## BaICl (Pnma)
r2SCAN+rVV10 results
mean atomic volume: 34.3 A^3/atom

## VCr4ReAs2 (P-4m2)
PBE results
mean atomic volume: 12.7 A^3/atom

## low-temperature clinopyroxene LiVSi2O6
r2SCAN+U results
mean atomic volume: 10.3 A^3/atom
experimental value: volume = 10.24 Å³/atom (113 K, diffraction)

## Hg2NBr (P63/mmc)
r2SCAN+D4 results
mean atomic volume: 27.0 A^3/atom

## SrCaCl2F2 (P4mm)
r2SCAN+rVV10 results
mean atomic volume: 18.1 A^3/atom

## RuRhPt (I4mm)
r²SCAN results
mean atomic volume: 14.2 A^3/atom

## Fr5Cu4O9 (Immm)
r²SCAN results
mean atomic volume: 23.7 A^3/atom

## Ca6Pt3Ge (P63mc)
PBE results
mean atomic volume: 25.1 A^3/atom

## Ag2TcCl6 (Fm-3m)
r2SCAN+rVV10 results
mean atomic volume: 22.5 A^3/atom

## NO (nitrogen(II) oxide) (P2_1/m)
r2SCAN+D4 results
mean atomic volume: 14.6 A^3/atom

## KCoVO4 (I-4)
PBE results
mean atomic volume: 17.7 A^3/atom

## Gd2InGe2 (P4/mbm)
r²SCAN results
mean atomic volume: 23.3 A^3/atom
experimental value: volume = 22.78 Å³/atom (120 K, diffraction)

## AgInSi2As4 (I-4)
r2SCAN+rVV10 results
mean atomic volume: 23.3 A^3/atom

## PtSeS (P3m1)
r2SCAN+D4 results
mean atomic volume: 20.1 A^3/atom

## Ag2Y2SnTe5 (R3m), no spin
r²SCAN results
mean atomic volume: 32.3 A^3/atom

## Cs2IO4(O2) (Cmmm)
r²SCAN results
mean atomic volume: 18.5 A^3/atom

## Ta2VB4C (P6_3/mmc)
r²SCAN results
mean atomic volume: 9.1 A^3/atom

## (NS2F4)(BrF2) (P1)
rev-vdW-DF2 results
mean atomic volume: 18.3 A^3/atom

## Gd2S3-type yttrium sesquioxide
r²SCAN results
mean atomic volume: 12.8 A^3/atom
experimental value: Y2O3 (Ia-3): volume = 14.87 Å³/atom (diffraction)

## BaAu3Al2 (P6/mmm), no spin
r²SCAN results
mean atomic volume: 21.5 A^3/atom

## SrGe2Br6 (R3)
rev-vdW-DF2 results
mean atomic volume: 33.2 A^3/atom

## MnO(OH)2 (manganous acid) (Cc)
r2SCAN+U results
mean atomic volume: 7.7 A^3/atom

## YPt4In4 (P63/mmc)
r²SCAN results
mean atomic volume: 20.1 A^3/atom

## AuAl2 (gold dialuminide) (I4/mcm)
r²SCAN results
mean atomic volume: 17.3 A^3/atom
experimental value: AuAl2 (Fm-3m): volume = 18.00 Å³/atom (diffraction)

## TiF2 (titanium(II) fluoride) (P4_2/mnm)
r2SCAN+U results
mean atomic volume: 13.4 A^3/atom
experimental value: TiF2 (Fm-3m): volume = 11.42 Å³/atom (diffraction)

## K5IO6 (Cm)
PBE results
mean atomic volume: 18.1 A^3/atom

## CsRbPa2Se6 (Amm2)
r²SCAN results
mean atomic volume: 33.3 A^3/atom

## CaNiGe3 (I4mm)
r²SCAN results
mean atomic volume: 18.1 A^3/atom

## CaMn2Ge2 (I4/mmm)
PBE results
mean atomic volume: 18.1 A^3/atom
experimental value: volume = 18.92 Å³/atom (diffraction)

## Li2BaAs2 (I4/mmm)
HSEsol results
mean atomic volume: 21.3 A^3/atom

## Nb4VS8 (P6_3/mmc)
PBEsol results
mean atomic volume: 17.3 A^3/atom

## Lu2NiOs3 (R-3m)
PBE results
mean atomic volume: 16.9 A^3/atom